Tl2Te (C2/c): theory against experiment

### Volume
| source | value | notes |
|---|---|---|
| DFT (PBE) | 36.19 Å³/atom | calculated |
| revPBE+D3 | 32.62 Å³/atom | calculated |
| DFT-LDA | 30.38 Å³/atom | calculated |
| OFR2 | 32.91 Å³/atom | calculated |
| HSEsol | 32.49 Å³/atom | calculated |
| r2SCANh | 34.86 Å³/atom | calculated |
| DFT (PBEsol) | 32.02 Å³/atom | calculated |
| optB88-vdW | 34.66 Å³/atom | calculated |
| BEEF-vdW | 38.09 Å³/atom | calculated |
| DFT (r2SCAN) | 34.85 Å³/atom | calculated |
| HSE06+D3 | 31.16 Å³/atom | calculated |
| hybrid DFT (HSE06) | 35.21 Å³/atom | calculated |
| vdW-DF-cx | 32.28 Å³/atom | calculated |
| PBE0 | 35.17 Å³/atom | calculated |
| lab | 32.68 Å³/atom | 293 K, diffraction |

### Formation energy
| source | value | notes |
|---|---|---|
| MS2 | -0.245 eV/atom | calculated |
| hybrid DFT (HSE06) | -0.342 eV/atom | calculated |
| DFT (r2SCAN) | -0.368 eV/atom | calculated |
| PBE0 | -0.363 eV/atom | calculated |
| DFT (PBE) | -0.299 eV/atom | calculated |
| BEEF-vdW | -0.328 eV/atom | calculated |
| PET-MAD (a learned potential that was trained on r2SCAN), at its own relaxed structure and not DFT's | -0.392 eV/atom | calculated |
| MACE-MPA-0 (a learned potential that was trained on PBE), at its own relaxed structure and not DFT's | -0.318 eV/atom | calculated |
| optB86b-vdW | -0.278 eV/atom | calculated |
| AM05 | -0.257 eV/atom | calculated |
| DFT (PBEsol) | -0.244 eV/atom | calculated |
| BEEF-vdW, with its ensemble's spread | -0.328 eV/atom | calculated |
| OFR2 | -0.317 eV/atom | calculated |
| DFT-LDA | -0.222 eV/atom | calculated |
| lab | -92 kJ/mol, or -0.318 eV/atom | formation enthalpy, 298 K |
| lab | -19.2 kcal/mol, or -0.278 eV/atom | formation enthalpy, 298 K |
| lab | -80.3 kJ/mol, or -0.277 eV/atom | formation enthalpy, 298 K |

### Cohesive energy
| source | value | notes |
|---|---|---|
| DFT (r2SCAN) | 2.51 eV/atom | calculated |
| r2SCAN+rVV10 | 2.75 eV/atom | calculated |
| lab | 2.22 eV per atom | heats of formation |